{"formula": "YCu", "sg": "Cmcm", "case": "on the lattice of YAu", "xc": "GGA-PBEsol", "average DOS within approximately ±0.2 eV of the Fermi level [states/eV per atom]": 0.866, "Fermi-surface average of vF [10⁵ m/s]": 2.929, "Voigt–Reuss–Hill shear modulus [GPa]": 13.69, "E_Hill [GPa]": 37.09, "Poisson's ratio from the Hill-averaged bulk and shear moduli": 0.355, "aggregate compressional wave velocity VP [km s⁻¹]": 3.327, "experimental value": "unstrained YCu (Pm-3m): Poisson's ratio = 0.3 (from measured elastic constants)"}
{"formula": "tetragonal Cr5Re2", "sg": "I4/mmm, No. 139", "xc": "r²SCAN", "average DOS within approximately ±0.2 eV of the Fermi level [states/eV per atom]": 0.868}